Simulation summary

r²SCAN predicts that infinite-layer FeCaO$_2$ (P4/mmm, #123) (at p = 4 GPa) has a lattice constant a of 3.849 Å, a lattice constant c of 3.112 Å, a density of 4.607 g/cm³, a mean distance to the nearest neighbour of 2.062 Å and a mean distance from the Fe site to its 4 nearest neighbours of 1.925 Å. In the lab, FeCaO2 (P4/mmm) at ambient pressure shows a = 3.891, c = 3.354 Å (diffraction).
LDA gives Pt4S3Se3Te2 (Cm) (+3.6% shear strain between [100] and [010]) a density of states within about 0.4 eV of the Fermi level of 0.333 states/eV per atom.